Simulation summary

With rev-vdW-DF2, we obtain for SnAs₂Se₂Te₂ (space group R3m) a theoretical energy band gap of 0.00 eV.
With PET-MAD-S 1.6 (machine-learned potential), we obtain for BAlAsSb (space group Pmm2) an elastic-constant Debye temperature TD of 386.9 K.
With DFT-PBEsol, we obtain for GeSi₁₁ (space group C222) a density of electronic states g(E) within roughly 0.4 eV on either side of the Fermi level of 0.357 states/eV per atom.
Calculations on the Co-Cu compound CoCu (space group P3m1) (-0.75% biaxial strain in the (0001) plane) with DFT (r2SCAN) yield a net magnetic moment μ of 0.88 μB/atom.
Calculations on ordered InP₀.₅As₀.₅ (space group P3m1) with PBE0 yield a theoretical direct gap Eg,dir of 1.233 eV.
With MACE-MPA-0 (machine-learned potential), we obtain for the Fe-Rh-Co compound Fe₂RhCo (space group Cmmm) a Hill-averaged shear modulus GH of 83.50 GPa and a Young's modulus (Voigt–Reuss–Hill average) of 220.5 GPa.
Calculations on Hg4PTe2Br (space group Pmm2) with PET-MAD-S 1.6 (machine-learned potential) yield a Hill-averaged shear modulus GH of 9.18 GPa and a Young's modulus (Voigt–Reuss–Hill average) of 25.04 GPa.
With DFT (r2SCAN), we obtain for Pb₆S₅Se (space group P3̄m1) (+3% biaxial strain in the (0001) plane) a conduction-band effective mass of 0.18 m_e.
With DFT (r2SCAN), we obtain for Cd₂FePO₆ (space group Cmc2₁) a net magnetic moment μ of 0.00 μB/atom.
With PET-OMAD-S (machine-learned potential), we obtain for ordered Ta₀.₄Nb₀.₆P (space group R3̄m) (remark: without LO-TO splitting) a highest phonon wavenumber at q = 0 (without LO–TO splitting) of 414 cm^-1.
With PBE0, we obtain for InScN2 (space group P3m1) (on the lattice of InGaN2) a theoretical direct gap Eg,dir of 3.585 eV.
Calculations on Nd2MnO4 (space group I4/mmm) with DFT-PBE yield a heat of formation of -2.72 eV atom⁻¹.
With DFT-PBE, we obtain for K2MgCrF6 (space group I4/mmm) (at 2.5 GPa) a lattice parameter a of 5.630 angstrom, a cell parameter along the c axis of 8.698 angstrom, a ρ_calc of 3.235 g/cm3, a mean nearest-neighbor separation of 2.145 angstrom, a minimum first-shell coordination distance d_min of Mg of 1.963 angstrom and a largest Mg–ligand distance in the first coordination shell of 1.998 angstrom.
With mBJ, we obtain for AlBNP (space group P6̄m2) a theoretical energy band gap of 1.28 eV.
With rev-vdW-DF2, we obtain for cesium calcium tin bromide (Cs₂CaSnBr₆) (space group P4/mmm) (at 0.5 GPa) an atomic volume of 37.9 Å³ per atom.
With HSE06@PBE, we obtain for SrCaSn (space group Pnma) a theoretical energy band gap of 0.65 eV.
With CHGNet 0.3.0 (machine-learned potential), we obtain for Cr2Te3 (space group P-31c) (+2% biaxial strain in the (0001) plane) an atomic volume of 26.1 Å³ per atom. Experiment gives unstrained Cr2Te3 (P-31c) a volume of 24.27 Å³/atom (diffraction).
With HSE06@PBE, we obtain for ordered Cs₀.₅Rb₀.₅PbCl₃ (space group P4/mmm) a theoretical direct gap Eg,dir of 2.506 eV.
With DFT-PBEsol, we obtain for ordered NbAs₀.₂₅P₀.₇₅ (space group C2) (+1.6% biaxial strain in the (001) plane) a lattice parameter a of 4.813 angstrom, a lattice parameter b of 11.54 angstrom, a cell parameter along the c axis of 4.707 angstrom, a ρ_calc of 6.854 g/cm3, a mean nearest-neighbor separation of 2.531 angstrom and a minimum first-shell coordination distance d_min of As of 2.557 angstrom.
With rev-vdW-DF2, we obtain for zirconium nitride (space group P6₃/mmc) (-0.5% uniaxial strain along [0001]) a density of electronic states g(E) within roughly 0.2 eV on either side of the Fermi level of 0.262 states/eV per atom, a strain energy per atom of 0.410 meV atom⁻¹ and a longitudinal stress in uniaxial tension (+) or compression (−) of -2.428 GPa.
Calculations on Au2CuIn (space group Pmm2) (on the lattice of Au2AgIn) with rev-vdW-DF2 yield a theoretical energy band gap of 0.00 eV.
With DFT-PBE, we obtain for Sn3SSe2 (space group Immm) a heat of formation of -0.42 eV atom⁻¹.
Calculations on ordered Mg₀.₅Zn₀.₅O (space group P3m1) (P3m1 order with 50% unlike pairs) with LAK (remark: doubtful: it includes the strain energy of another functional's geometry) yield a total energy with respect to the P3m1 configuration with 33% unlike-atom pairs of -1.688 meV atom⁻¹.
Calculations on zinc-blende ZnS (space group F-43m) (-0.75% uniaxial strain along [111]) with DFT-PBEsol yield a static εr of 8.9. Experiment gives unstrained ZnS (F-43m) a static permittivity of 8.9 (300 K, oscillator fit to infrared reflectivity).
Calculations on ordered Ba₀.₅Sr₀.₅NbO₃ (space group P4/mmm) (at 20 GPa) with WC yield a density of electronic states g(E) within roughly 0.2 eV on either side of the Fermi level of 0.228 states/eV per atom.
With DFT (LDA), we obtain for TaRuCN (space group P4/mmm) a heat of formation of -0.20 eV atom⁻¹.
With DFT-PBEsol, we obtain for LaMnO3 (space group Pnma) (-0.8% biaxial strain in the (001) plane) a density of electronic states g(E) within roughly 0.4 eV on either side of the Fermi level of 0.236 states/eV per atom, a DOS spin polarization near EF of -5.39 %, a largest local magnetic moment (spin contribution) of 3.054 μ_B, a strain energy per atom of 1.022 meV atom⁻¹ and a half-trace of the in-plane stress tensor (compression negative) of -1.481 GPa. Measurements on unstrained LaMnO3 (Pnma) find an ordered moment of 3.7 μB (for Mn).
With PBE+D3(BJ), we obtain for MoWS4 (space group P-6m2) (-2% biaxial strain in the (0001) plane) a lattice parameter a of 3.088 angstrom, a cell parameter along the c axis of 12.18 angstrom, a ρ_calc of 6.735 g/cm3, a mean nearest-neighbor separation of 2.391 angstrom, a minimum first-shell coordination distance d_min of W of 2.395 angstrom and a largest W–ligand distance in the first coordination shell of 2.395 angstrom.
Calculations on strontium palladium arsenide (SrPd₂As₂) (space group P4/nmm) with DFT-PBEsol yield a heat of formation of -0.80 eV atom⁻¹.
Calculations on ordered Ba₀.₅Sr₀.₅TiO₃ (space group Amm2) with mBJ yield a theoretical energy band gap of 3.03 eV. Experimentally, Ba0.5Sr0.5TiO3 (alloy, Pm-3m) has an optical gap of 3.96 eV (film).
With rVV10, we obtain for Mn₃BN₃ (space group P4/mmm) a heat of formation of -0.10 eV atom⁻¹.
Calculations on fluorite-type purple plague with DFT-PBE yield a density of electronic states g(E) within roughly 0.2 eV on either side of the Fermi level of 0.306 states/eV per atom, an average electron speed at the Fermi level of 10.88 10⁵ m/s, a Hill-averaged shear modulus GH of 38.29 GPa, a Young's modulus (Voigt–Reuss–Hill average) of 102.4 GPa, a C11 of 139.9 GPa and a C12 of 87.62 GPa.